Simulation summary

Compound  Space group  Method  Formation energy [eV/atom]  lab value
LuNiGe3  Cmmm, orthorhombic  r²SCAN  -0.52  -
SrCeSc2O6  Pmc21, orthorhombic  r²SCAN  -3.64  -
gamma-FeO(OH)  Cmc21  GGA-PBE  -1.14  formation enthalpy -549.6 kJ/mol (at 298 K, by acid-solution calorimetry)
Si3N2H3Cl7  Cm  r2SCAN+D4  -1.13  -